Simulation summary

Calculations on ZnFe2Se4 in I-4, No. 82 with r2SCAN+rVV10 yield a volume of 23.2 Å³ per atom.
Calculations on Na2Li3AuSb2 in P6_3/mmc, No. 194 (spin polarisation off) with DFT-r2SCAN yield a shear modulus of 11 GPa and a Young's modulus of 29 GPa.
With DFT-r2SCAN, we obtain for MgZn2N2 in P-3m1, No. 164 an electronic permittivity by r2SCAN of 7.22.
With r2SCAN+rVV10, we obtain for Be9B2C2 in P4/mmm, No. 123 a calculated band gap of 0.00 eV.
Calculations on double perovskite Sr2MgOsO6 with DFT-r2SCAN yield a density of 6.60 g/cm³, an energy above competing phases of -67 meV/atom, a cohesive energy of 5.52 eV/atom and a states at Fermi level of 0.34 per eV per atom.
Calculations on LuYH3 in Fd-3m, No. 227 with DFT-PBEsol yield a rise of pressure for each kelvin at fixed volume and 300 K by PBEsol of 1.56 MPa/K.
With DFT-r2SCAN, we obtain for SrLuO2F in P-3m1, No. 164 a net moment of 0.00 μB per atom.
With DFT-r2SCAN, we obtain for K2RuCuAs2 in P-4m2, No. 115 a bulk modulus of 31 GPa.
With r2SCAN+rVV10, we obtain for NiHf2Te2 in P6_3/mmc, No. 194 a density of 9.13 g/cm³, an energy above competing phases of 347 meV/atom, a cohesive energy of 5.10 eV/atom and a states at Fermi level of 0.33 per eV per atom.
Experiment gives Cs2PdCl4 (P4/mmm) a volume of 36.76 Å³/atom (diffraction). Calculations on Cs2PdCl4 (cesium tetrachloropalladate(II)) in P4/mmm, No. 123 with DFT-HSE06 yield a volume of 38.8 Å³ per atom.
Calculations on ZnSe2 (zinc diselenide) in P-42_1m, No. 113 with r2SCAN+D4 yield a density of 5.04 g/cm³ and an energy above competing phases of 100 meV/atom.
With r2SCAN+rVV10, we obtain for Rb2CoF4 in I4/mmm, No. 139 an energy of formation of -2.74 eV per atom.
Calculations on TiIrO4 in Cmmm with DFT-r2SCAN yield a density of 7.94 g/cm³, an energy above competing phases of 72 meV/atom, a cohesive energy of 5.93 eV/atom and a states at Fermi level of 0.38 per eV per atom.
Experimentally, MnCoGe (TiNiSi type, Pnma) has a saturation moment per atom of 1.29 μB. Experimentally, MnCoGe (hexagonal Ni2In-type, P63/mmc) has an ordered moment of 2.4 μB (for Mn, NMR). With DFT-r2SCAN, we obtain for MnCoGe in P4/nmm a largest atomic moment of 3.77 μB, a magnetisation of 0.00 T, a size of the spin polarisation at Fermi level of 0.0 % and a lead of parallel spins over the best other order of -45 meV per magnetic atom.
Calculations on Li3NiFe2O6 in P-1, No. 2 with r2SCAN+U yield a calculated band gap of 0.76 eV.
Calculations on Na2CaCdSb2 in Pmc21 with DFT-HSE06 yield a calculated band gap of 0.94 eV.
Calculations on NiS3 in P2_1, No. 4 with DFT-PBE yield a volume of 24.8 Å³ per atom.
With HSEsol, we obtain for Al2TeS2 in R3m, No. 160 a net moment of 0.00 μB per atom.
Calculations on CuMg2AlSe4 in I-42m, No. 121 with DFT-HSE06 yield an energy of formation of -1.10 eV per atom.
Calculations on Na2Mn3I8 in R-3m, No. 166 with r2SCAN+U+rVV10 yield a largest atomic moment of 4.63 μB, a magnetisation of 0.00 T and a lead of parallel spins over the best other order of -1 meV per magnetic atom.
With DFT-r2SCAN, we obtain for SrPt3Al2 in P6/mmm, No. 191 a net moment of 0.00 μB per atom.
Calculations on double perovskite Ca2CrWO6 with DFT-r2SCAN yield a largest atomic moment of 2.19 μB, a magnetisation of 0.21 T, a size of the spin polarisation at Fermi level of 100 % and a lead of parallel spins over the best other order of 44 meV per magnetic atom.
With DFT-r2SCAN, we obtain for BeFeCrO4 in Pnma, No. 62 a volume of 9.2 Å³ per atom.
With r2SCAN+rVV10, we obtain for K2Hg5Cl12 in F-43m a volume of 33.7 Å³ per atom.
Experimentally, RbClO4 (Pnma) has a formation enthalpy of -437.2 kJ/mol (298.15 K, evaluated thermochemical table). Calculations on RbClO4 in I41/amd with DFT-r2SCAN yield an energy of formation of -0.71 eV per atom.
Calculations on CsAuI2 in I-42m, No. 121 with r2SCAN+rVV10 yield a volume of 43.0 Å³ per atom.
With PBEsol+DMFT at 600 K with a fixed double counting, we obtain for CoNiSn in P6_3/mmc, No. 194 (double counting: fixed, kelvin: 600) a magnetic ions' share of the states at the poorer edge of the gap by DMFT, taken as 0 if there is no gap or a wide band sets it of 0.0 %.
With r2SCAN+U, we obtain for Cs3NiO2(O2)2 in C2/m, No. 12 an energy of formation of -1.08 eV per atom.
With HSE06 with spin-orbit coupling, we obtain for hexagonal cadmium telluride an overall share of the conduction edge's spins on one axis in HSE06 of 50 %, a valley splitting of the valence edge in HSE06 of 0.000 meV and an excess of the least direct gap over the band gap with spin-orbit coupling in HSE06 of 0.00 eV.
Calculations on Mn2CrI6 in Pnnm, No. 58 with r2SCAN+U+rVV10 yield a largest atomic moment of 4.58 μB, a magnetisation of 0.00 T and a lead of parallel spins over the best other order of -13 meV per magnetic atom.
When FeSbO4 (rutile, P42/mnm) is measured, the density is 6 g/cm³ (powder). Calculations on FeSbO4 (iron antimonate) in I4_1md, No. 109 with DFT-r2SCAN yield a density of 6.06 g/cm³, an energy above competing phases of -78 meV/atom and a cohesive energy of 4.70 eV/atom.
Calculations on VFeB in P-62m with DFT-PBE yield a largest atomic moment of 0.81 μB, a magnetisation of 0.08 T, a size of the spin polarisation at Fermi level of 16 % and a lead of parallel spins over the best other order of -17 meV per magnetic atom.